According to rev-vdW-DF2, CaClO (space group C2/m, monoclinic) has a V/N of 19.4 Å³ per atom.
At the LDA level, Li4N2Zn (space group R-3m, rhombohedral) shows a V/N of 9.9 Å³ per atom.
At the HSE06 level, BaSnO3 (space group Imma) shows a V/N of 14.0 Å³ per atom. Experimentally, BaSnO3 (Pm-3m) has a volume of 13.87 Å³/atom (diffraction).
According to r²SCAN, Cl6CsHgIn (space group P312, trigonal) has a V/N of 34.6 Å³ per atom.
According to r²SCAN, CSi7 (space group Pmm2, orthorhombic) (ε_[100] = -2.4%, uniaxial) has a V/N of 17.0 Å³ per atom.
According to PBE0, CdP4SSc4 (space group R3m, rhombohedral) has a V/N of 25.8 Å³ per atom.
At the PET-OMat-S+D3(BJ) (machine-learned potential) level, O2Sn (space group Fddd, orthorhombic) shows a V/N of 14.0 Å³ per atom. Experiment gives O2Sn (P42/mnm) a volume of 11.92 Å³/atom (diffraction).
According to PET-MAD-S 1.6 (machine-learned potential), ordered K0.75Rb0.25ClF (space group Amm2, orthorhombic) has a V/N of 22.7 Å³ per atom.
According to MS2, Al2WZn (space group I-4m2, tetragonal) (10 GPa) has a V/N of 13.6 Å³ per atom.
According to OFR2, MoN2 (space group P-6m2, hexagonal) (under biaxial strain of -3% in the (0001) plane) has a V/N of 9.0 Å³ per atom.
According to PBEsol, OsRe (space group Pmma, orthorhombic) has a V/N of 14.2 Å³ per atom.
At the r²SCAN level, C2SiTa3 (space group P63/mmc, hexagonal) shows a V/N of 12.8 Å³ per atom.
At the Stillinger-Weber (force field) level, Cd2HgSe3 (space group Cc) (-0.75% biaxial strain in the (001) plane) shows a V/N of 27.6 Å³ per atom.
According to HSE03, AlHf2Si2 (space group Immm, orthorhombic) (under biaxial strain of +0.8% in the (010) plane) has a V/N of 16.8 Å³ per atom.
At the MACE-MPA-0 (machine-learned potential) level, SrLu2O4 (space group Fd-3m) shows a V/N of 15.9 Å³ per atom.
At the r²SCAN level, AgCoScZn (space group Imm2, orthorhombic) shows a V/N of 15.7 Å³ per atom.
At the HSEsol level, CaCuYZn (space group F-43m, cubic) shows a V/N of 22.0 Å³ per atom.
According to PET-OMat-S (machine-learned potential), Co4NiPdSc6 (space group I4/mmm, tetragonal) has a V/N of 15.9 Å³ per atom.
At the MACE-MPA-0 (machine-learned potential) level, ordered CuIn0.5Ga0.5Te2 (space group I-4, tetragonal) (under biaxial strain of +0.75% in the (110) plane) shows a V/N of 30.1 Å³ per atom.
At the GFN1-xTB (tight binding) level, N4Ti4Zr (space group I4/m, tetragonal) (under biaxial strain of -1.5% in the (001) plane) shows a V/N of 10.3 Å³ per atom.
According to PET-OMAD-S (machine-learned potential), trigonal BaSi2 has a V/N of 24.6 Å³ per atom. Measurements on it find a volume of 25.20 Å³/atom (diffraction).
According to PBEsol, Ba3FInO4 (space group I4/mcm, tetragonal) has a V/N of 17.6 Å³ per atom.
At the r2SCAN+rVV10 level, Hf2SSb (space group R3m, rhombohedral) shows a V/N of 19.9 Å³ per atom.
At the SCAN level, CrAlGa3 (space group R-3m) shows a V/N of 17.5 Å³ per atom.